DFT results

Calculations on orthorhombic aluminum triiodide (space group Pnma) with DD-r2SCANH with spin-orbit coupling yield a calculated band gap E$_{g}$ of 4.69 eV.
With r²SCAN, we obtain for trigonal Ta$_{2}$TlSe$_{4}$ (space group P-3m1) a magnetic moment per atom of 0.00 Bohr magnetons per atom.
With r2SCAN+rVV10, we obtain for monoclinic BaSb$_{3}$ (space group C2/m) a magnetic moment per atom of 0.00 Bohr magnetons per atom.
Calculations on hexagonal NiSr$_{7}$Ge (space group P-6m2) with r²SCAN yield a maximum local magnetic moment of 0.16 μ_B, a J$_{s}$ of 0.03 T and an absolute spin polarisation at the Fermi level of 21 %.
Calculations on monoclinic Hg$_{3}$Tl$_{2}$S$_{4}$ (space group C2/c) with r²SCAN yield a high-frequency dielectric constant ε$_{∞}$ of 8.35.
Calculations on 1T-titanium(IV) sulfide with an independent-particle absorption spectrum (r2SCAN+D4, shifted to HSE06's gap) (remark: by direct transitions alone, 0.52 eV above the indirect gap) yield an optical absorption edge taken at α = 1 μm⁻¹ of 1.16 eV.
Calculations on monoclinic AuICl$_{2}$ (space group C2/m) with r2SCAN+D4 yield a D$_{calc}$ of 5.38 g cm⁻³.
Calculations on hexagonal WTe (space group P6$_{3}$/m) with r2SCAN+rVV10 yield an α$_{sol}$ (flat surface) of 63 %, a Q$_{LSP}$ (−ε′/ε″) at 633 nm of 0.00 and a reflectance R at λ = 633 nm of 38 %.
With r2SCAN+U, we obtain for β-lithium metatitanate a formation energy per atom of -2.88 eV/atom. Experimentally, Li2TiO3 (C2/c) has a formation enthalpy of -1671 kJ/mol (298.15 K, National Bureau of Standards selected value).
With r²SCAN, we obtain for triclinic LiAsP$_{2}$O$_{7}$ (space group P1) an optical dielectric constant calculated with r2SCAN of 3.08.
With r2SCAN+rVV10, we obtain for trigonal ScLiTe$_{2}$ (space group P-3m1) a formation energy per atom of -1.40 eV/atom.
Calculations on Si2ON2 (space group Cmc21) with r²SCAN yield a compression modulus of 136 GPa.
With r²SCAN, we obtain for Mg3Zn (space group P63/mmc) a formation energy per atom of -0.03 eV/atom.
With r2SCAN+rVV10, we obtain for orthorhombic silicon monotelluride (space group Cmc2$_{1}$) a phonon mean free path at 50% cumulative lattice thermal conductivity at room temperature (BTE, r2SCAN) of 27.9 nm, an isotopically pure average lattice thermal conductivity at room temperature (r2SCAN, BTE) of 10.06 W/m·K, a four-phonon contribution to the total scattering rate of heat-carrying phonons at room temperature (BTE, r2SCAN) of 10 % and a vdW-corrected r2SCAN phonon thermal conductivity κ$_{ph}$ in the direction of best heat conduction at room temperature of 13.9 W/m·K.
Calculations on K2NbO3F (space group I4mm) with r2SCAN+rVV10 yield a static k value of 89.6.
Calculations on monoclinic GaBiSe$_{3}$ (space group C2/m) with r2SCAN+rVV10 yield a D$_{calc}$ of 6.17 g cm⁻³, a decomposition energy ΔE$_{d}$ (compound minus competing phases) of 82 meV per atom and a cohesive energy E$_{c}$ of 3.22 eV/atom.